* fct iron platinum, -1% equibiaxial strain in (001): PW91 N(E) within ~0.2 eV of EF 0.608 states/eV per atom, average Fermi velocity 5.309 10⁵ m/s, spin polarisation near the Fermi level -24.85 %, maximum site-projected spin moment 2.811 μ_B [experiment: FePt (P4/mmm): ordered moment = 2.8 μB (for Fe, by neutron diffraction, on a bulk sample)]
* Sc5FeN6 (P-3m1): LDA total magnetic moment per atom 0.08 Bohr magnetons per atom